With DFT-r2SCAN, we obtain for trigonal BIn₂Sb₃ (P-3m1, trigonal) (-1% biaxial strain parallel to (11-20)) a unit-cell parameter a of 3.445 angstrom, a unit-cell edge length c of 13.86 angstrom, a mass density of 7.003 g cm⁻³, an average nearest-neighbor distance of 2.873 angstrom, a minimum first-shell coordination distance d_min of In of 3.324 angstrom and a maximum distance from In to its first-shell neighbors of 3.489 angstrom.
With DFT-PBE, we obtain for hexagonal Co₄PSn (P-6m2, hexagonal) a unit-cell parameter a of 4.061 angstrom, a unit-cell edge length c of 5.118 angstrom, a mass density of 8.757 g cm⁻³, an average nearest-neighbor distance of 2.375 angstrom, a minimum first-shell coordination distance d_min of Sn of 2.344 angstrom and a maximum distance from Sn to its first-shell neighbors of 2.701 angstrom.
Calculations on Dy2CoC4 (Ibam) with DFT-PBE yield a unit-cell parameter a of 7.435 angstrom, a unit cell dimension b of 9.642 angstrom and a unit-cell edge length c of 5.055 angstrom.
Calculations on orthorhombic AsCd₃P (Cmme, orthorhombic) with DFT-r2SCAN yield a unit-cell parameter a of 8.744 angstrom, a unit cell dimension b of 9.028 angstrom, a unit-cell edge length c of 6.303 angstrom, a mass density of 5.916 g cm⁻³ and an average nearest-neighbor distance of 2.697 angstrom.
With DFT-PBEsol, we obtain for VWN2 (Pmm2) (+2.4% biaxial strain in the (001) plane) a unit-cell parameter a of 2.811 angstrom, a unit cell dimension b of 2.868 angstrom, a unit-cell edge length c of 4.764 angstrom, a mass density of 11.36 g cm⁻³, an average nearest-neighbor distance of 2.121 angstrom and a minimum first-shell coordination distance d_min of V of 2.117 angstrom.
With PBE+U, we obtain for orthorhombic Cr₂LiNdO₆ (Pmc2₁, orthorhombic) a unit-cell parameter a of 7.546 angstrom, a unit cell dimension b of 5.282 angstrom and a unit-cell edge length c of 5.445 angstrom.
Calculations on CrNbS4 (Cmmm) (-2.25% biaxial strain in the (001) plane) with DFT-PBEsol yield a unit-cell parameter a of 7.844 angstrom, a unit cell dimension b of 7.966 angstrom, a unit-cell edge length c of 3.427 angstrom, a mass density of 4.237 g cm⁻³, an average nearest-neighbor distance of 2.306 angstrom and a minimum first-shell coordination distance d_min of Cr of 2.278 angstrom.
Calculations on HfGeO4 (P-4m2) with DFT-PBE yield a unit-cell parameter a of 3.456 angstrom, a unit-cell edge length c of 5.493 angstrom, a mass density of 7.975 g cm⁻³, an average nearest-neighbor distance of 1.955 angstrom, a minimum first-shell coordination distance d_min of Ge of 1.928 angstrom and a maximum distance from Ge to its first-shell neighbors of 1.928 angstrom.
Calculations on KPb2PCl2 (P-6m2) (at 2 GPa) with DFT-PBEsol yield a unit-cell parameter a of 4.020 angstrom, a unit-cell edge length c of 11.40 angstrom, a mass density of 5.779 g cm⁻³ and an average nearest-neighbor distance of 2.936 angstrom.
Calculations on trigonal Co₇Ge₂Si₂ (P3m1, trigonal) with DFT (LDA) yield a unit-cell parameter a of 3.824 angstrom, a unit-cell edge length c of 9.637 angstrom, a mass density of 8.355 g cm⁻³, an average nearest-neighbor distance of 2.261 angstrom, a minimum first-shell coordination distance d_min of Si of 2.215 angstrom and a maximum distance from Si to its first-shell neighbors of 2.554 angstrom.
Calculations on hexagonal Co₄ScSi (P-6m2, hexagonal) (+2.4% biaxial strain parallel to (0001)) with DFT-PBE yield a unit-cell parameter a of 5.005 angstrom, a unit-cell edge length c of 3.710 angstrom, a mass density of 6.369 g cm⁻³, an average nearest-neighbor distance of 2.441 angstrom, a minimum first-shell coordination distance d_min of Co of 2.351 angstrom and a maximum distance from Co to its first-shell neighbors of 2.503 angstrom.
Calculations on an ultrathin sheet of As₂Se₃ (arsenic triselenide) with DFT-PBE yield a unit-cell parameter a of 3.775 angstrom, a unit cell dimension b of 9.707 angstrom, an average nearest-neighbor distance of 2.520 angstrom and a separation of the outermost nuclei along the surface normal of 5.784 angstrom.
Calculations on FeB-type titanium monosilicide (Pnma, orthorhombic) (+1% [100] uniaxial strain) with DFT-PBE yield a unit-cell parameter a of 6.601 angstrom, a unit cell dimension b of 3.633 angstrom, a unit-cell edge length c of 4.999 angstrom, a mass density of 4.208 g cm⁻³, an average nearest-neighbor distance of 2.485 angstrom and a minimum first-shell coordination distance d_min of Si of 2.404 angstrom. In the lab, TiSi (Pnma) shows a = 6.55, b = 3.64, c = 4.99 Å (published cell of synthetic TiSi, on the paper's own axes). In the lab, unstrained TiSi (orthorhombic, Pnma) shows a density of 4.34 g/cm³ (printed as specific gravity).
With DFT-PBEsol, we obtain for rhombohedral ordered Hf₀.₂₅Zr₀.₇₅N (R-3m, rhombohedral) (-1.5% [0001] uniaxial strain) a unit-cell parameter a of 3.220 angstrom, a unit-cell edge length c of 31.05 angstrom, a mass density of 9.080 g cm⁻³, an average nearest-neighbor distance of 2.255 angstrom, a minimum first-shell coordination distance d_min of Hf of 2.235 angstrom and a maximum distance from Hf to its first-shell neighbors of 2.235 angstrom.
Calculations on trigonal C₅Si₃Ti₂ (P3m1, trigonal) (+1.6% [1-100] uniaxial strain) with DFT-PBE yield a unit-cell parameter a of 3.216 angstrom, a unit-cell edge length c of 13.14 angstrom, a mass density of 3.419 g cm⁻³, an average nearest-neighbor distance of 1.933 angstrom, a minimum first-shell coordination distance d_min of C of 1.868 angstrom and a maximum distance from C to its first-shell neighbors of 2.100 angstrom.
With DFT-PBE, we obtain for τ-Al₃B₆Co₂₀ a unit-cell parameter a of 10.45 angstrom.
Calculations on rhombohedral Cr₂N₅Ti₂Zr (R3m, rhombohedral) (+1% [0001] uniaxial strain) with DFT-PBE yield a unit-cell parameter a of 3.053 angstrom, a unit-cell edge length c of 36.49 angstrom, a mass density of 6.106 g cm⁻³, an average nearest-neighbor distance of 2.120 angstrom, a minimum first-shell coordination distance d_min of Cr of 2.087 angstrom and a maximum distance from Cr to its first-shell neighbors of 2.108 angstrom.
With DFT-PBE, we obtain for Ta3NbCo8 (R3m) a unit-cell parameter a of 4.752 angstrom, a unit-cell edge length c of 23.28 angstrom, a mass density of 12.12 g cm⁻³, an average nearest-neighbor distance of 2.504 angstrom, a minimum first-shell coordination distance d_min of Nb of 2.778 angstrom and a maximum distance from Nb to its first-shell neighbors of 2.904 angstrom.
With DFT-PBEsol, we obtain for monoclinic ordered Ta₀.₆Nb₀.₄C (C2/m, monoclinic) (-2.4% biaxial strain parallel to (010)) a unit-cell parameter a of 10.17 angstrom, a unit cell dimension b of 3.192 angstrom, a unit-cell edge length c of 7.512 angstrom, a mass density of 12.34 g cm⁻³, an average nearest-neighbor distance of 2.165 angstrom and a minimum first-shell coordination distance d_min of Ta of 2.160 angstrom.
With DFT-PBEsol, we obtain for tetragonal In₃P₂Sb (I-4m2, tetragonal) (under an applied pressure of 3 GPa) a unit-cell parameter a of 4.246 angstrom, a unit-cell edge length c of 17.93 angstrom, a mass density of 5.426 g cm⁻³, an average nearest-neighbor distance of 2.567 angstrom, a minimum first-shell coordination distance d_min of P of 2.535 angstrom and a maximum distance from P to its first-shell neighbors of 2.537 angstrom.
With DFT-PBE, we obtain for monoclinic As₂B₃Ga₂N₃ (Cm, monoclinic) (under an applied pressure of 6 GPa) a unit-cell parameter a of 9.919 angstrom, a unit cell dimension b of 3.176 angstrom, a unit-cell edge length c of 7.670 angstrom, a mass density of 5.554 g cm⁻³, an average nearest-neighbor distance of 1.735 angstrom and a minimum first-shell coordination distance d_min of B of 1.507 angstrom.
With rev-vdW-DF2, we obtain for orthorhombic MnNbS₄ (Amm2, orthorhombic) (+2.4% biaxial strain parallel to (100)) a unit-cell parameter a of 11.61 angstrom, a unit cell dimension b of 3.371 angstrom, a unit-cell edge length c of 5.723 angstrom, a mass density of 4.095 g cm⁻³, an average nearest-neighbor distance of 2.401 angstrom and a minimum first-shell coordination distance d_min of Nb of 2.473 angstrom.
Calculations on inverse spinel Mg2SnO4 (Imma) with DFT-PBE yield a unit-cell parameter a of 6.119 angstrom, a unit cell dimension b of 6.289 angstrom, a unit-cell edge length c of 8.697 angstrom, a mass density of 4.591 g cm⁻³, an average nearest-neighbor distance of 2.041 angstrom and a shortest Sn nearest-neighbor distance of 2.053 angstrom. When Mg2SnO4 (Fd-3m) is measured, the density is 4.74 g/cm³.
With rev-vdW-DF2, we obtain for GeBi2Sb2Te7 (P3m1) a unit-cell parameter a of 4.346 angstrom, a unit-cell edge length c of 23.82 angstrom, a mass density of 6.935 g cm⁻³, an average nearest-neighbor distance of 3.055 angstrom, a minimum first-shell coordination distance d_min of Te of 3.012 angstrom and a maximum distance from Te to its first-shell neighbors of 3.271 angstrom.